DFT results

According to r²SCAN, monoclinic Ba2Cu2HfSe3S2 [#12] has a volume per atom of 24.0 Å3/atom.

According to SevenNet-0 (machine-learned potential), monoclinic ordered Sr0.5Ca0.5O2 [#13] has a volume per atom of 14.2 Å3/atom.

According to LDA, rhombohedral Cd4ZnSTe4 [#160] (-0.5% isotropic strain within the (11-20) plane) has a volume per atom of 30.2 Å3/atom.

According to mBEEF, trigonal Cd4Pb2Se5Te [#156] (P = 0.5 GPa) has a volume per atom of 33.1 Å3/atom.

At the PBEsol level, BaCaNi2Ru2Ge4 [C222] shows a volume per atom of 18.2 Å3/atom.

At the MACE-MPA-0+D3(BJ) (machine-learned potential) level, orthorhombic HfCl3Br [#31] shows a volume per atom of 34.6 Å3/atom.

At the PBEsol level, orthorhombic Ti5Mo [#65] shows a volume per atom of 16.3 Å3/atom.

According to r²SCAN, tetragonal CuInTe2 [#122] (-2% [100] uniaxial strain) has a volume per atom of 30.2 Å3/atom. In experiments on unstrained CuInTe2 (I-42d), the volume is 29.33 Å³/atom (diffraction).

At the rMS-RPBEl level, cubic Ca3InO [#221] (P = 2 GPa) shows a volume per atom of 23.3 Å3/atom.

According to PBEsol, MgIn2Te4 [I-42m] has a volume per atom of 34.3 Å3/atom.

At the PET-MAD-S 1.6 (machine-learned potential) level, monoclinic Fr2Rb3KH6 [#8] shows a volume per atom of 28.8 Å3/atom.

According to AM05, wurtzite-derived Mg2SbN3 has a volume per atom of 13.9 Å3/atom.

At the PBEsol level, orthorhombic ScTiRh4Ge4 [#65] shows a volume per atom of 16.0 Å3/atom.

At the vdW-DF2 level, powellite (CaMoO4) shows a volume per atom of 13.9 Å3/atom. In experiments on it, the volume is 12.99 Å³/atom (298 K, diffraction).

At the r²SCAN level, rhombohedral LiNCO [#148] shows a volume per atom of 13.1 Å3/atom.

At the MACE-MPA-0 (machine-learned potential) level, cubic Hf3SiC [#221] shows a volume per atom of 17.3 Å3/atom.

According to PBEsol, cubic Pt2CuGa [#225] has a volume per atom of 13.8 Å3/atom.

According to LDA, orthorhombic Cd4ZnS3Se2 [#44] has a volume per atom of 24.3 Å3/atom.

According to LDA, corundum-type Ti2O3 [#167] has a volume per atom of 10.0 Å3/atom. Experimentally, Ti2O3 (R-3c) has a volume of 10.53 Å³/atom (diffraction).

At the HISS level, rhombohedral ordered GaP0.6Sb0.4 [#160] (-0.8% [11-20] uniaxial strain) shows a volume per atom of 23.0 Å3/atom.

At the PET-OMAD-S (machine-learned potential) level, NbZr3C2N2 [Cmmm] shows a volume per atom of 11.8 Å3/atom.

According to r²SCAN, MoAgNi2 [I-4m2] has a volume per atom of 13.2 Å3/atom.

According to MACE-MPA-0 (machine-learned potential), orthorhombic CoB [#62] (+3% isotropic strain within the (010) plane) has a volume per atom of 8.0 Å3/atom. In experiments on unstrained CoB (Pnma), the volume is 7.86 Å³/atom (diffraction).

At the SevenNet-0 (machine-learned potential) level, tetragonal ZrNi2Si2 [#139] (P = 10 GPa) shows a volume per atom of 13.1 Å3/atom. Experiment gives ZrNi2Si2 (I4/mmm) at ambient pressure a volume of 13.61 Å³/atom (diffraction).

According to r²SCAN, In3As2 [R-3m] has a volume per atom of 24.3 Å3/atom.

According to r²SCAN, SrGa2H2 [P-3m1] has a volume per atom of 15.7 Å3/atom. When it is measured, the volume is 15.71 Å³/atom (diffraction).

At the HSE06 level, cubic Sr3ZnO [#221] shows a volume per atom of 28.0 Å3/atom.

At the r²SCAN level, rhombohedral RuTi [#166] shows a volume per atom of 14.5 Å3/atom. In the lab, RuTi (Pm-3m) shows a volume of 14.47 Å³/atom (diffraction).

At the HSE06 level, tetragonal Hf5AlN4 [#87] (P = 6 GPa) shows a volume per atom of 12.8 Å3/atom.

According to HSE06, monoclinic Ge4Si3C [#6] has a volume per atom of 18.6 Å3/atom.

According to PBEsol, trigonal GeSi2 [#164] (-1.5% isotropic strain within the (0001) plane) has a volume per atom of 20.3 Å3/atom.

According to r²SCAN, BCT-ZnO has a volume per atom of 12.4 Å3/atom. When ZnO (P63mc) is measured, the volume is 11.90 Å³/atom (298 K, diffraction).